Crystal  Space group  Case  experiment  Functional  Result
B2 VMn  -  -  a = 2.904 Å (powder, X-ray Debye-Scherrer)  GGA-PBEsol  density 7.631 g/cm³; mean distance to the nearest neighbour 2.464 Å; lattice constant a 2.846 Å; mean distance from the V site to its 8 nearest neighbours 2.464 Å
SnGe3Si2N8  No. 6  -1.5% uniaxial strain along [100], other dimensions held  -  HSE06@PBE  computed band gap 3.7 eV